Formula & Symmetry & System & Functional & Remark & Result & experiment \\
\hline
Cu2MgTiS4 & P-42m & - & DFT-r2SCAN & - & net magnetic moment μ 0.0 μB/atom & - \\
Ti$_2$GeN & P6$_3$/mmc & - & DFT-r2SCAN & - & density ρ 5.94 g/cm³; energy relative to competing phases 24 meV per atom; atomisation energy per atom 5.81 eV per atom; electronic DOS g(E$_F$) 0.50 per eV per atom & - \\
CuAuGaAlTe4 & I-4 & - & r2SCAN+rVV10 & - & bulk modulus B 58 GPa & - \\
Sr4Sb2Te & I-42d & (112) surface & r2SCAN+rVV10 & may be polar & γ$_{surf}$ 0.7 J/m^2 & - \\
Cu$_2$ScO$_4$ & C2/c & - & r2SCAN+U & without scattering by spins & a-axis lattice thermal conductivity κ$_{lat}$ at 300 K (r2SCAN+U, phonon BTE) 15.08 W/mK; r2SCAN+U phonon thermal conductivity in the b direction at 300 K from the Boltzmann transport equation 11.42 W/mK; κ$_{ph}$ ∥ c (300 K, BTE, r2SCAN with Hubbard U) 15.48 W/mK; largest eigenvalue of κ$_{lat}$ (r2SCAN+U, phonon BTE, T = 300 K) 15.82 W/mK; average κ$_L$ at 300 K without isotope scattering (r2SCAN+U, phonon BTE) 13.42 W/mK & - \\
InBi$_3$ & P$\bar{3}$m1 & - & r2SCAN+rVV10 & - & volume per atom 34 Å^3/atom & - \\
delafossite CuGaO2 & R-3m & - & DFT-r2SCAN & - & density ρ 6.30 g/cm³; energy relative to competing phases -12 meV per atom; atomisation energy per atom 4.61 eV per atom & density 6.034 g/cm³ (X-ray) \\
NiGeS & Pca2$_1$ & - & Boltzmann equation in r2SCAN+rVV10 & - & wave-like tunneling fraction of the lattice thermal conductivity at 300 K from the Boltzmann transport equation with r2SCAN 1.00 %; ratio of maximum to minimum directional lattice thermal conductivity at 300 K from the Boltzmann transport equation with the r2SCAN functional 1.17; κ$_{lat}$ along the lowest-conductivity axis (T = 300 K, BTE, r²SCAN) 16.26 W/mK; r2SCAN Boltzmann-equation mean phonon linewidth relative to frequency at 300 K 0.40 %; r2SCAN BTE lattice thermal conductivity at 300 K, averaged over x, y and z 17.39 W/mK & - \\
Cs$_6$InO$_3$ & C2/m & - & r2SCAN+rVV10 & - & volume per atom 55 Å^3/atom & - \\
Hf$_2$Mo$_3$Si & R$\bar{3}$m & - & r2SCAN, intrinsic part, bands filled at 300 K & - & σ$_{SH}$ (r2SCAN) -121 ħ/e S/cm; SHC for spin along the spin-current direction (r2SCAN) 343 ħ/e S/cm & - \\
LaSc3Te6 & C2/m & - & DFT-HSE06 & - & volume per atom 34 Å^3/atom & - \\
Mg$_2$TaON$_2$ & P$\bar{3}$m1 & - & DFT-r2SCAN & - & ΔH$_f$ -1.8 eV per atom & - \\
Bi$_2$Zn$_3$O$_6$ & I$\bar{4}$3m & gap: G0W0 & G₀W₀@r2SCAN & - & theoretical lowest direct QP bandgap (G0W0, before subtracting the exciton binding energy) 4.34 eV & - \\
Mo$_3$Tc$_2$Si$_3$ & P6$_3$/mcm & - & DFT-r2SCAN & the magnetic order is undecided & net magnetic moment μ 0.1 μB/atom & - \\
RuGa$_2$Al & P4$_2$nm & - & DFT-r2SCAN & - & ΔH$_f$ -0.4 eV per atom & - \\
Fe$_2$GeS$_4$ & P$\bar{4}$2m & - & DFT-r2SCAN & - & modulus of elasticity in shear 30 GPa; Young's modulus 74 GPa & - \\
HfBeGa$_2$ & P4/mmm & - & DFT-r2SCAN & - & net magnetic moment μ 0.0 μB/atom & - \\
calciborite (CaB$_2$O$_4$) & - & - & G₀W₀@r2SCAN & - & theoretical direct bandgap E$_g$,dir (G0W0 with SOC) 9.19 eV; theoretical ΔE$_g$ (direct minus fundamental, SOC-corrected G0W0) 0.00 eV & - \\
Fe2BeAs2 & P21/m & - & DFT-r2SCAN & - & density ρ 5.59 g/cm³; energy relative to competing phases 125 meV per atom; atomisation energy per atom 3.80 eV per atom; electronic DOS g(E$_F$) 0.31 per eV per atom & - \\
pyrochlore Y$_2$Ti$_2$O$_7$ & - & - & DFT-r2SCAN & - & volume per atom 12 Å^3/atom & volume 11.70 Å³/atom (293 K, diffraction) \\
Ga2GeO5 & P-1 & - & DFT-r2SCAN & - & ΔH$_f$ -2.0 eV per atom & - \\
HgS & Pnma & - & r2SCAN+rVV10 & - & ΔH$_f$ -0.2 eV per atom & HgS (α (cinnabar), P3121): formation enthalpy -58.2 kJ/mol (298 K) \\
MnCo$_3$ & R$\bar{3}$m & - & DFT-r2SCAN & - & ΔH$_f$ -0.1 eV per atom & - \\
Hg$_2$Cd$_2$ZnTe$_5$ & I$\bar{4}$m2 & - & r2SCAN's bands fitted to HSE06's (with spin-orbit coupling) & - & E$_g$ used (HSE06+SOC) 0.60 eV & - \\